Compound; Space group; System; experiment; Method; Remark; Highest-frequency Γ mode without LO–TO splitting [1/cm]
LaAuO3; Ama2; -; -; HSE; without LO-TO splitting; 682
stannite copper cadmium tin sulfide; -; -; -; LDA; without LO-TO splitting; 343
ZnCu2La2; Immm, orthorhombic; -; -; GGA-PBEsol; without LO-TO splitting; 202
TaAl2C3; P-3m1, trigonal; -2% biaxial strain in the (10-10) plane; -; HSE; without LO-TO splitting; 728
TlYGeCl6; P312, trigonal; -; -; r²SCAN; without LO-TO splitting; 256
ZnSnSe2; P63mc, hexagonal; -; -; optB88-vdW; without LO-TO splitting; 234
AlClBr2; P1, triclinic; -; -; r²SCAN+D3(BJ); without LO-TO splitting; 405
CuC2N3; Cmcm; +2% biaxial strain in the (001) plane, other dimensions held; unstrained CuC2N3 (Cmcm): highest zone-centre phonon 2294 cm⁻¹ (powder, Raman and infrared spectroscopy); r²SCAN+D3(BJ); without LO-TO splitting; 2401
Cu2MgSiO4; C2/m; -; -; PBE0; without LO-TO splitting; 797
Ag6TeO6; R-3; -; -; r²SCAN; without LO-TO splitting; 633
AgTcF6; R-3, rhombohedral; -; -; r²SCAN; without LO-TO splitting; 619
Ba2CN2Cl2; C2/m, monoclinic; -; -; PET-OMAD-S (machine-learned potential); without LO-TO splitting; 1974
Ga2NiY; R-3m, rhombohedral; -; -; PET-OMat-S (machine-learned potential); without LO-TO splitting; 238
NbAu; P4/mmm; -; -; BEEF-vdW; without LO-TO splitting; 174
PdTa3; Cmmm, orthorhombic; -; -; HSEsol; without LO-TO splitting; 185
LaSc2NC2; P-3m1; on the lattice of LaSc2NO2; -; r²SCAN; without LO-TO splitting; 576
InSnF5; Immm; -; -; r²SCAN; without LO-TO splitting; 576
Sc2CaSe4; I422, tetragonal; on the lattice of CaAl2Se4; -; r²SCAN; without LO-TO splitting; 389
MoZnN2; P63mc, hexagonal; -; -; PET-OMat-S (machine-learned potential); without LO-TO splitting; 806
indium phosphide; P42/mnm, tetragonal; -; InP (F-43m): highest zone-centre phonon 304 cm⁻¹ (at room temperature, by Raman scattering, on a single crystal); GFN1-xTB (tight binding); without LO-TO splitting; 364
Sr2Co3Ge; R-3m; -; -; GGA-PBEsol; without LO-TO splitting; 194
TiAgAl3; P3m1; -; -; PET-MAD-S 1.6 (machine-learned potential); without LO-TO splitting; 354
ZnGaAlSeTe3; P1; on the lattice of ZnInAlSeTe3; -; r²SCAN; without LO-TO splitting; 322
Zn3MgSe2Te2; P3m1, trigonal; at 8 GPa; -; r²SCAN; without LO-TO splitting; 364